First-principles data

- Al1 B1 N2 (space group No. 156), under biaxial strain of +4.5% in the (0001) plane: PW91 calculated min. direct gap 4.173 eV
- O6 Pb2 Sn1 Zr1 (space group No. 123): PBE effective mass of electrons 0.26 m_e
- Nb3 O8 W1 (space group No. 10): MACE-MPA-0 (machine-learned potential) atomic volume 12.4 Å3/atom
- Bi3 Ga2 In1 (space group No. 156), under biaxial strain of +0.8% in the (0001) plane: SevenNet-l3i5 (machine-learned potential) ΔE vs. the undeformed cell 0.861 meV/atom, average in-plane normal stress (+ tensile, − compressive) 0.484 GPa
- Sb2 Se5 Sn2 (space group No. 8), -1% [100] uniaxial strain: SevenNet-0 (machine-learned potential) atomic volume 29.6 Å3/atom
- Ge3Si3N8 (space group Imm2), +2.25% shear strain between [001] and [010]: PBE calculated min. direct gap 2.046 eV
- ZnPbPAs (space group P3m1): rSCAN calculated VBM–CBM gap 0.00 eV
- nickeline (NiAs) (space group No. 194), under an applied pressure of 5 GPa: LDA atomic volume 13.1 Å3/atom; vs lab value: NiAs (P63/mmc) at ambient pressure: volume = 14.07 Å³/atom (diffraction)
- Ga2AlSb3 (space group P3m1), +1.6% biaxial strain in the (0001) plane: PET-OMAD-S (machine-learned potential) atomic volume 29.4 Å3/atom
- Gd1 In1 N2 (space group No. 166), (0001) plane strained biaxially by +3%, remaining dimensions unchanged: WC magnetization M 1.75 μB/atom
- ordered W0.5Mo0.5O3 (space group No. 85), +2% [100] uniaxial strain: PBEsol effective mass of electrons 0.24 m_e
- Pd1 Pt3 Si4 (space group No. 26), -1.5% [100] uniaxial strain: PBEsol maximum first-shell Pd–neighbour separation r_max 2.895 Å, average lateral strain 0.549 %
- Sn4GeSi7 (space group Cm): r2SCAN+rVV10 mean density of states in a window of roughly ±0.4 eV centred on E_F 0.111 states/eV per atom
- CuAu-type In0.5Ga0.5As: PET-OMAD-S (machine-learned potential) Hill-averaged shear modulus G_H 28.84 GPa, isotropic Young's modulus in the Voigt–Reuss–Hill (VRH) scheme 74.15 GPa, energy relative to the P3m1 phase -12.46 meV/atom, polycrystalline Poisson's ratio ν (Hill average) 0.286, H_V (empirical estimate) 4.354 GPa, speed of sound (longitudinal, polycrystalline) 4.196 km s⁻¹
- Ag1 Ni1 Pd1 Zn1 (space group No. 8): SevenNet-l3i5 (machine-learned potential) (remark: without LO-TO splitting) highest optical phonon frequency at Γ 222 cm-1
- InAlN2 (space group P3m1), -4.5% uniaxial strain along [0001]: PBEsol minimum optical phonon frequency ω_min at the Γ point (imaginary modes negative) 146.7 cm-1